{"formula": "NiSi2", "sg": "Fm-3m", "experimental value": "volume 13.17 Å³/atom (diffraction)", "xc": "WC", "cell volume per atom [Å^3/atom]": 13.2}
{"formula": "KLaTi2O6", "sg": "Amm2", "case": "+2.25% shear strain between [100] and [001]", "xc": "DFT (PBE)", "remark": "doubtful", "hole effective mass (harmonic mean over directions) [m_e]": 1.293}
{"formula": "ordered In0.25Al0.75N", "sg": "Pm, No. 6", "xc": "r2SCAN meta-GGA", "cell volume per atom [Å^3/atom]": 11.6}
{"formula": "Sn", "sg": "P63/mmc, No. 194", "experimental value": "Sn (I41/amd): volume 27.05 Å³/atom (diffraction)", "xc": "SevenNet-0 (machine-learned potential)", "cell volume per atom [Å^3/atom]": 36.7}
{"formula": "Mg2Mn3AlS8", "sg": "R-3m", "xc": "vdW-DF-cx", "maximum atom-resolved spin moment [μ_B]": 2.066}
{"formula": "CsSrBr3", "sg": "Pnma, No. 62", "xc": "r²SCAN+D3(BJ)", "electron effective mass [m_e]": 0.36}
{"formula": "Mg4SnSiO8", "sg": "C2/m, No. 12", "xc": "DFT (PBEsol)", "ρ [g cm⁻³]": 4.146, "average nearest-neighbour interatomic distance [Å]": 1.900, "length of lattice vector a [Å]": 10.32, "b [Å]": 5.917, "unit-cell parameter c [Å]": 5.978, "β (conventional cell) [°]": 125.2}
{"formula": "beta′-AgZn", "experimental value": "volume 15.72 Å³/atom (diffraction)", "xc": "PET-MAD-S 1.6 (machine-learned potential)", "cell volume per atom [Å^3/atom]": 15.6}
{"formula": "GeF4", "sg": "I4/mmm, No. 139", "case": "P = 2 GPa", "xc": "PBE+D3(BJ)", "electron effective mass [m_e]": 0.67}
{"formula": "NbMo", "sg": "Cmmm, No. 65", "xc": "PET-OMAD-S (machine-learned potential)", "B0 [GPa]": 202}
{"formula": "CrWN2", "sg": "P-6m2, No. 187", "case": "ε_biax = -0.5% in the (0001) plane", "xc": "DFT (PBEsol)", "length of lattice vector a [Å]": 2.778, "unit-cell parameter c [Å]": 5.406, "ρ [g cm⁻³]": 12.13, "average nearest-neighbour interatomic distance [Å]": 2.083, "shortest center-to-vertex distance in the Cr coordination polyhedron [Å]": 2.069, "maximum first-shell bond length around chromium [Å]": 2.069}
{"formula": "Pb5SnS4Se2", "sg": "C2/m", "case": "-1.5% uniaxial strain along [010]", "xc": "DFT (PBE)", "length of lattice vector a [Å]": 22.30, "b [Å]": 4.217, "unit-cell parameter c [Å]": 7.439, "ρ [g cm⁻³]": 7.235, "average nearest-neighbour interatomic distance [Å]": 2.994, "shortest center-to-vertex distance in the Pb coordination polyhedron [Å]": 2.990}
{"formula": "BaPtP", "sg": "P213, No. 198", "case": "+3% [111] uniaxial strain", "xc": "DFT (PBEsol)", "cell volume per atom [Å^3/atom]": 23.4}
{"formula": "CaZn2P2", "sg": "P-3m1, No. 164", "experimental value": "volume 19.31 Å³/atom (diffraction)", "xc": "PET-OMAD-S (machine-learned potential)", "cell volume per atom [Å^3/atom]": 18.5}
{"formula": "zinc-blende GaSb", "sg": "F-43m", "case": "-1.6% uniaxial strain along [001]", "experimental value": "unstrained GaSb (ZnS type, F-43m): band gap 0.7 eV (298 K)", "xc": "DFT-LDA", "calculated energy gap [eV]": 0.00}
{"formula": "AlPb2TaO6", "sg": "Amm2, No. 38", "xc": "r²SCAN+rVV10", "calculated energy gap [eV]": 1.89}
{"formula": "ZrWN2", "sg": "P-3m1, No. 164", "xc": "DFT (PBEsol)", "electronic DOS in a window of about ±0.2 eV centered on the Fermi energy [states/eV per atom]": 0.293, "Hill-averaged shear modulus GH [GPa]": 185.2, "Hill-averaged Young's modulus [GPa]": 465.2, "c11 [GPa]": 488.8, "c12 [GPa]": 230.0, "c13 [GPa]": 179.6}
{"formula": "InAlO3", "sg": "Cm", "case": "-3% biaxial strain in the (001) plane, other dimensions held", "xc": "revPBE+D3", "energy relative to the unstrained structure [meV/atom]": 14.52, "mean in-plane normal stress in the tension-positive convention [GPa]": -6.822}
{"formula": "CoPt2NiSi4", "sg": "Pm, No. 6", "xc": "DFT-LDA", "cell volume per atom [Å^3/atom]": 13.0}
{"formula": "MnFe2CoNi8", "sg": "P4/mmm, No. 123", "xc": "DFT (PBE)", "net magnetization [Bohr magnetons per atom]": 1.31}
{"formula": "InGa2AlSe6", "sg": "R3, No. 146", "case": "ε_biax = +0.8% in the (0001) plane", "xc": "PET-MAD-S 1.6 (machine-learned potential)", "cell volume per atom [Å^3/atom]": 22.5}
{"formula": "NiZnSn8", "sg": "C222, No. 21", "case": "ε_biax = +1.5% in the (100) plane", "xc": "DFT-LDA", "electronic DOS in a window of about ±0.2 eV centered on the Fermi energy [states/eV per atom]": 0.486}
{"formula": "BiMn2SbO6", "sg": "R3, No. 146", "xc": "r2SCAN meta-GGA", "maximum atom-resolved spin moment [μ_B]": 3.884}
{"formula": "CuInC2O6", "sg": "R-3", "case": "+2.25% biaxial strain in the (0001) plane, other dimensions held", "xc": "PBEsol+D3(BJ)", "calculated Eg (direct) [eV]": 0.174}
{"formula": "RuCo2Si6", "sg": "P-3m1, No. 164", "xc": "DFT (PBEsol)", "length of lattice vector a [Å]": 3.770, "unit-cell parameter c [Å]": 9.654, "ρ [g cm⁻³]": 5.413, "average nearest-neighbour interatomic distance [Å]": 2.288, "shortest center-to-vertex distance in the Ru coordination polyhedron [Å]": 2.422, "maximum first-shell bond length around ruthenium [Å]": 2.516}
{"formula": "NaMn5F12", "sg": "Cmmm, No. 65", "xc": "r2SCAN meta-GGA", "net magnetization [Bohr magnetons per atom]": 1.33}
{"formula": "InGaAl2Se6", "sg": "R3", "case": "+1% uniaxial strain along [11-20]", "xc": "GW (G0W0 from PBEsol)", "remark": "doubtful: the step to a band edge, which was taken from another method's bands, may not hold here", "calculated energy gap [eV]": 0.79}
{"formula": "InGa3Al2P6", "sg": "P3m1, No. 156", "xc": "DFT (PBEsol)", "hole effective mass (harmonic mean over directions) [m_e]": 0.338, "Hill-averaged shear modulus GH [GPa]": 44.91, "Hill-averaged Young's modulus [GPa]": 113.8, "c11 [GPa]": 145.8, "c12 [GPa]": 54.00}
{"formula": "LaLuO3", "sg": "P21/m, No. 11", "xc": "PBEsol+D3(BJ)", "remark": "doubtful", "hole effective mass (harmonic mean over directions) [m_e]": 2.610}
{"formula": "defect chalcopyrite CdGa2Se4", "experimental value": "smallest direct gap 2.32 eV (thiogallate, 300 K, allowed transition, optical)", "xc": "r2SCAN meta-GGA", "calculated Eg (direct) [eV]": 1.934}
{"formula": "Cu2AlGaO4", "sg": "P-3m1, No. 164", "xc": "DFT (PBEsol)", "cell volume per atom [Å^3/atom]": 10.4}
{"formula": "Lu4Co3Ga16", "sg": "P4/mmm, No. 123", "xc": "DFT (PBE)", "maximum atom-resolved spin moment [μ_B]": 0.000}